Calculated properties

| crystal | space group | case | theory | result | experiment |
|---|---|---|---|---|---|
| hexagonal Ni3InGa2 | P6/mmm | (0001) facet, spin-unpolarized | r2SCAN meta-GGA | surface energy 1.48 J/m2 | - |
| orthorhombic Bi2CoO3(SO4) | Pbcm | - | r2SCAN+U+rVV10 | volume 13.6 Å³/atom | volume 13.82 Å³/atom (diffraction) |
| orthorhombic Cs2MnS2 | Ibam | - | r2SCAN meta-GGA | volume 32.9 Å³/atom | volume 33.54 Å³/atom (diffraction) |
| chalcopyrite AgGaSe2 | - | (110) facet | band alignment (HSE06, as a correction to r2SCAN+rVV10) | margin for making hydrogen at pH 7 by HSE06 -0.56 eV; margin for making oxygen at pH 7 by HSE06 0.76 eV; limiting margin for splitting neutral water by HSE06 at the most stable face -0.56 eV | - |